{"compound": "Ta6Nb3Ru", "space_group": "P2_1/m", "method": "DFT-r2SCAN", "bulk modulus B0 [GPa]": 206}
{"compound": "Cu2BeSnTe4", "space_group": "Pc", "method": "r²SCAN+rVV10", "bulk modulus B0 [GPa]": 56}
{"compound": "Hf6N5", "space_group": "C2/m", "method": "DFT-PBEsol", "bulk modulus B0 [GPa]": 250}
{"compound": "beta-ZnP2", "space_group": "P2_1/c", "method": "DFT-r2SCAN", "bulk modulus B0 [GPa]": 76, "measured": "bulk modulus 64.5 GPa (single crystal, ultrasonic velocities)"}
{"compound": "ScAlCO", "space_group": "R-3m", "method": "r²SCAN+rVV10", "bulk modulus B0 [GPa]": 188}
{"compound": "KSn2Br5", "space_group": "I4/mcm", "method": "r²SCAN+rVV10", "bulk modulus B0 [GPa]": 17}
{"compound": "La3Co2B2N3", "space_group": "I4/mmm", "method": "DFT-r2SCAN", "bulk modulus B0 [GPa]": 161}
{"compound": "MnNbO4", "space_group": "P-1", "method": "DFT-r2SCAN", "bulk modulus B0 [GPa]": 163}
{"compound": "Sn2Sb2Te5", "space_group": "P-3m1", "method": "DFT (LDA)", "bulk modulus B0 [GPa]": 47}
{"compound": "beta-Mn-type Mo3Al2C", "method": "r²SCAN+rVV10", "bulk modulus B0 [GPa]": 237, "measured": "bulk modulus 221 GPa (β-Mn type, polycrystal, 298 K, Birch equation of state fit, high-pressure XRD)"}
{"compound": "Li4Ti2V3O10", "space_group": "P-1", "method": "r²SCAN+U", "bulk modulus B0 [GPa]": 128}
{"compound": "Cd2SeS", "space_group": "P-4m2", "method": "DFT-r2SCAN", "bulk modulus B0 [GPa]": 56}
{"compound": "YIrZn2", "space_group": "Cmcm", "method": "DFT-r2SCAN", "bulk modulus B0 [GPa]": 98}
{"compound": "Sc2BiSe", "space_group": "R-3m", "method": "DFT-PBEsol", "bulk modulus B0 [GPa]": 76}
{"compound": "Bi2GeTe4", "space_group": "R-3m", "method": "r²SCAN+rVV10", "bulk modulus B0 [GPa]": 32}
{"compound": "CaSnSe2", "space_group": "P4/mmm", "method": "DFT-r2SCAN", "bulk modulus B0 [GPa]": 53}